- BiFe$_2$SbO$_6$ (Cm), (100) plane strained biaxially by -2%: SevenNet-0 (machine-learned potential) average volume per atom 13.7 A^3/atom
- CSi$_3$ (P3m1), (0001) plane strained biaxially by +0.5%: Tersoff (force field) E(ε) − E(0) 0.380 meV atom⁻¹, mean in-plane stress (negative in compression) 0.849 GPa
- Sn$_4$C$_3$Ge (P3m1), +0.75% [0001] uniaxial strain: rev-vdW-DF2 average volume per atom 19.1 A^3/atom
- K$_3$Li$_3$PAs (R3m), (0001) plane strained biaxially by +0.8%: PBEsol computed band-gap energy 1.02 eV
- ordered Cd$_{0.125}$Zn$_{0.875}$O (Amm2): HSE06 computed band-gap energy 2.11 eV
- Na$_4$Mn$_4$PAs$_3$ (P4mm): PBEsol magnetization M 0.00 μB/atom
- ordered Hf$_{0.5}$Zr$_{0.5}$O$_2$ (Pc): PBEsol lowest optical phonon frequency at Γ (imaginary shown as negative) 127.7 1/cm, mean electronic dielectric constant ε$_∞$ 5.301, static refractive index n(0) averaged over directions 2.302
- PtNi$_4$ (R-3m): PET-OMat-S (machine-learned potential) average volume per atom 12.0 A^3/atom
- beta-indium monoselenide: PBEsol+D3 (remark: without LO-TO splitting) highest-frequency Γ mode without LO–TO splitting 231 1/cm; vs experiment: highest zone-centre phonon 227 cm⁻¹ (micro-Raman at room temperature)
- BiTaO4 (Cmmm): TPSS directionally averaged hole effective mass (harmonic mean) 0.413 m0
- ordered Hf$_{0.5}$Ti$_{0.5}$N (P-3m1), lattice fixed to that of HfMoN$_2$: r2SCAN computed band-gap energy 0.00 eV
- NbCo$_2$Al (P4/mmm): PBEsol E$_{form}$ -0.38 eV atom⁻¹
- cubic perovskite strontium hafnate, P = 4.5 GPa: MACE-MPA-0 (machine-learned potential) incompressibility 183 GPa
- Au2AgInSn4 (Pmn21), at 0.5 GPa: r2SCAN density of states N(E) averaged over approximately E$_F$ ± 0.4 eV 0.405 states/eV per atom
- kesterite-type CZTSe, (001) in-plane biaxial strain of -2.25%, no out-of-plane cell relaxation: PBEsol (remark: doubtful) mean in-plane stress (negative in compression) -3.768 GPa
- magnesia (MgO) (P4$_2$/mnm), -2% [001] uniaxial strain: LAK electron band mass 0.38 m0
- ScTaB4 (Pmmm): PW91 density of states N(E) averaged over approximately E$_F$ ± 0.2 eV 0.112 states/eV per atom
- SbNbTe$_4$ (P-6m2), -1.2% [1-100] uniaxial strain: LDA density of states N(E) averaged over approximately E$_F$ ± 0.2 eV 0.866 states/eV per atom, E(ε) − E(0) 0.402 meV atom⁻¹, uniaxial stress σ (positive in tension) -0.413 GPa
- Ba$_3$ZrTi$_2$O$_9$ (P4mm), P = 5 GPa: PBEsol electron band mass 0.62 m0
- cuprite dicopper oxide, +2% [111] uniaxial strain: PBE0 computed minimum vertical band gap 2.591 eV; vs experiment: unstrained Cu2O (Pn-3m): band gap 2.1 eV (298 K)
- Mg$_3$Se$_2$S (Cmc2$_1$), (010) plane strained biaxially by +0.5%: HSE06@PBE computed minimum vertical band gap 3.799 eV
- B20 CoSi (P213), -2% biaxial strain in the (001) plane: PBEsol E(ε) − E(0) 12.55 meV atom⁻¹, mean in-plane stress (negative in compression) -9.686 GPa
- ThB12 (Fm-3m): r2SCAN average volume per atom 8.4 A^3/atom
- stannic oxide (SnO$_2$) (Fd-3m): MACE-MPA-0 (machine-learned potential) average volume per atom 30.0 A^3/atom; vs experiment: SnO2 (P42/mnm): volume 11.92 Å³/atom (diffraction)